| compound | symmetry | system | theory | remark | result | experiment |
|---|---|---|---|---|---|---|
| rhombohedral VHfSiN | R3m | - | PET-MAD-S 1.6 (machine-learned potential) | - | lowest zone-centre optic mode frequency (negative when imaginary) 153.8 cm⁻¹ | - |
| monoclinic CdMn2O3 | C2/m | spins alternating (010) planes | DFT-PBEsol | - | cell volume per atom 11.4 A^3/atom | - |
| orthorhombic ordered KCl0.5I0.5 | Amm2 | on the lattice of Tl2ClI | rev-vdW-DF2 | - | mean NN distance 3.201 Å; average first-shell bond length around the K site 3.520 Å | - |
| monoclinic TeSe5 | C2 | C2 order with 33% unlike pairs | PET-OMAD-S+D3(BJ) (machine-learned potential) | - | heat of formation 0.01 eV/atom | - |
| NbN | P63/mmc | on the lattice of HfN | SCAN | - | electronic density of states near the Fermi level (within about 0.2 eV) 0.259 states/eV per atom | - |
| orthorhombic In5N2P3 | Imm2 | -1.5% uniaxial strain along [100] | DFT-PBEsol | - | lattice parameter a 3.825 Å; unit cell dimension b 19.78 Å; c lattice constant 5.474 Å; calculated density 5.573 g cm⁻³; mean NN distance 2.308 Å; shortest P–neighbor distance in the first coordination shell 2.486 Å | - |
| monoclinic NaScZn4As4 | P2/m | - | DFT (r2SCAN) | - | calculated smallest direct gap 0.361 eV | - |
| trigonal ordered W0.5Mo0.5N | P-3m1 | +3% uniaxial strain along [0001], other dimensions held | rSCAN | - | calculated band gap 0.00 eV | - |
| tetragonal Cu3Se2 | P-42_1m | +2% biaxial strain in the (001) plane | DFT (r2SCAN) | - | electronic density of states near the Fermi level (within about 0.2 eV) 0.836 states/eV per atom; strain-induced change in total energy 3.515 meV atom⁻¹; average in-plane stress (σ_xx + σ_yy)/2 (tensile > 0) 1.551 GPa | - |
| tetragonal HfGeO4 | P-4m2 | at 3 GPa | DFT (LDA) | - | cell volume per atom 9.9 A^3/atom | HfGeO4 (I41/a) at ambient pressure: volume 10.34 Å³/atom (diffraction) |
| tetragonal Cu2ZnSnS4 | P4mm | - | rev-vdW-DF2 | - | heat of formation -0.20 eV/atom | Cu2ZnSnS4 (I-4): formation enthalpy -467.6 kJ/mol |
| rhombohedral PbHgSeTe | R3m | - | DFT-PBEsol | - | heat of formation -0.23 eV/atom | - |
| trigonal In2GaN3 | P3m1 | - | PBEsol+D3(BJ) | doubtful: it includes the strain energy of another functional's geometry | heat of formation -0.17 eV/atom | - |
| SiGe9 | R3m | - | hybrid DFT (HSE06) | doubtful: the step to a band edge, which was taken from another method's bands, may not hold here | calculated band gap 0.84 eV | - |
| trigonal Au2ScGaSe4 | P-3m1 | - | DFT-PBE | without LO-TO splitting | highest Γ-point phonon frequency 287 cm⁻¹ | - |
| rhombohedral HfSi3O8 | R3m | - | DFT-PBE | - | heat of formation -2.76 eV/atom | - |